[r2SCAN] TiMo (space group #65): density of states N(E) averaged over approximately EF ± 0.2 eV = 1.122 states/eV per atom, mean carrier speed at the Fermi energy = 4.601 10⁵ m/s, ΔE relative to Pmm2 = 7.04 meV atom⁻¹
[PBE] PbPS3, 2D slab, in the SnPS3 lattice: valence band maximum below the vacuum level = 6.10 eV
[PBEsol] Mn3PtN (space group R-3m), at 8 GPa: mean atomic volume = 10.4 Å3/atom; vs expt.: Mn3PtN (Pm-3m) at ambient pressure: volume = 12.53 Å³/atom (diffraction)
[PBE] ordered HgSe0.4Te0.6 (space group #166): mean atomic volume = 27.4 Å3/atom
[PET-MAD-S 1.6 (machine-learned potential)] CoCuSn2 (space group #187): mean atomic volume = 17.6 Å3/atom
[rev-vdW-DF2] Fe2YSi2 (space group #139): mean atomic volume = 14.8 Å3/atom
[PBE] ScAl3O6 (space group #8), under biaxial strain of -0.5% in the (100) plane: hole conductivity effective mass (directional harmonic mean) = 2.381 m_0, E(ε) − E(0) = 0.505 meV atom⁻¹, mean in-plane stress (negative in compression) = -1.676 GPa
[vdW-DF] Mg2SnSe6S, 2D slab (remark: doubtful): hole conductivity effective mass (directional harmonic mean) = 3.734 m_0
[r2SCAN] Sc2In3AlN6 (space group #69), ordered Fmmm structure with 67% unlike-atom pairs: relative energy vs. Pmmm ordering = -2.497 meV atom⁻¹
[PBEsol] NaScHf2O6 (space group Pmm2), on the lattice of NaLuHf2O6: mean nearest-neighbor separation = 2.060 Å, average distance from the Sc site to its 4 nearest neighbors = 2.091 Å
[PBE] Y2Al5BN8 (space group P3m1), at 9 GPa: mean atomic volume = 11.2 Å3/atom
[GW (G0W0 from PBE)] ordered Ga0.5Al0.5N (space group #156), +3% uniaxial deformation along [0001], cell otherwise fixed: calculated E_gap = 3.90 eV